First-principles data

Within r²SCAN, Cu₂HgSiSe₂S₂ in C2, #5 (remark: without LO-TO splitting) is found to have an ω_max(Γ) of 483 cm-1.

Within r2SCAN+U, FeGaRuO₆ in P3̄1c, #163 (remark: without LO-TO splitting) is found to have an ω_max(Γ) of 715 cm-1.

monoclinic Cu₂GeS₃ was studied in r²SCAN (remark: without LO-TO splitting), where its ω_max(Γ) equals 398 cm-1.

When Bi2MoO6 (gamma, Pca21) is measured, the highest zone-centre phonon is 853 cm⁻¹ (powder, Raman). Bi₂MoO₆ in Cmce, #64 was studied in r²SCAN (remark: has imaginary modes; without LO-TO splitting), where its ω_max(Γ) equals 921 cm-1.